According to r2SCAN+U+rVV10, Zn₂CoMnO₄ in Pm has a ΔEf of -1.62 eV atom⁻¹.
According to r2SCAN+rVV10, SiAs₂ in P4̄ has a ΔEf of 0.03 eV atom⁻¹. Experimentally, SiAs2 (Pbam) has a formation enthalpy of -11.1 kJ/mol (298 K, direct synthesis drop calorimetry).
At the PBE level, Ca₂PI in R3̄m shows a ΔEf of -1.43 eV atom⁻¹.
According to r2SCAN+U, Ag₂FeO₃ in C2/m has a ΔEf of -0.81 eV atom⁻¹.
According to r2SCAN, Cd2TaO3(BO3) in Cmcm has a ΔEf of -2.17 eV atom⁻¹.
At the r2SCAN+rVV10 level, Cs₃Ca₃H₂Cl₇ in P4/mmm shows a ΔEf of -2.22 eV atom⁻¹.
At the r2SCAN level, YBCS in Immm shows a ΔEf of -1.10 eV atom⁻¹.
At the PBE level, MnPtBe₂ in Fm3̄m shows a ΔEf of -0.46 eV atom⁻¹.
According to r2SCAN, YFe₃Si₂ in P6/mmm has a ΔEf of -0.46 eV atom⁻¹.
According to r2SCANh, BC4N in P3m1 has a ΔEf of -0.27 eV atom⁻¹.
According to r2SCAN, Ir3HgB2 in P6/mmm has a ΔEf of -0.01 eV atom⁻¹.
According to HSE06, NaYS2 in P63mc has a ΔEf of -2.03 eV atom⁻¹.
At the r2SCAN+U level, BaSrCrF₆ in Pmmm shows a ΔEf of -3.52 eV atom⁻¹.
According to PBE, ReSCl in C2/m has a ΔEf of -0.69 eV atom⁻¹.
According to r2SCAN, Sr2AlRuO6 in Fm-3m has a ΔEf of -2.62 eV atom⁻¹.
According to r2SCAN, Mg₂ScCr₃O₈ in C2 has a ΔEf of -2.86 eV atom⁻¹.
According to PBE+U, CuCrF6 in P2/c has a ΔEf of -2.38 eV atom⁻¹.
At the PBE level, Nb₇Sb in Im3̄m shows a ΔEf of -0.09 eV atom⁻¹.
At the r2SCAN+U level, Na₂Cr₂TiO₆ in Cm shows a ΔEf of -2.54 eV atom⁻¹.
At the r2SCAN level, K2Mn3CuP3 in Ama2 shows a ΔEf of -0.56 eV atom⁻¹.
According to r2SCAN, Cs₂KYCl₆ in Fm3̄m has a ΔEf of -2.48 eV atom⁻¹.
At the r2SCAN level, RbNaTe in P4/nmm shows a ΔEf of -1.21 eV atom⁻¹.
According to r2SCAN+U, Li2VIO7 in P-1 has a ΔEf of -1.56 eV atom⁻¹.
According to r2SCAN, pyrite-type MnTe₂ has a ΔEf of -0.41 eV atom⁻¹. In experiments on MnTe2 (Pa-3), the formation enthalpy is -30 kcal/mol (298 K).
At the r2SCANh level, LaBN₂ in R3̄c shows a ΔEf of -1.57 eV atom⁻¹.
At the r2SCAN level, Sc₂Se₃ in Fddd shows a ΔEf of -1.97 eV atom⁻¹.
According to r2SCAN, Li₂CdSi in F4̄3m has a ΔEf of -0.23 eV atom⁻¹.
At the r2SCAN level, MgAl₂GeO₆ in R3 shows a ΔEf of -2.80 eV atom⁻¹.
According to PBE, Mg2(OH)3Br in P21/m has a ΔEf of -1.73 eV atom⁻¹.
At the r2SCAN level, Ti₃Ta₂Ge₃ in P6₃/mcm shows a ΔEf of -0.58 eV atom⁻¹.
According to r2SCAN+U+rVV10, Mg2MnMoO6 in R3 has a ΔEf of -2.42 eV atom⁻¹.
According to r2SCAN, Li₂Au₃Tl₂ in P6/mmm has a ΔEf of -0.21 eV atom⁻¹.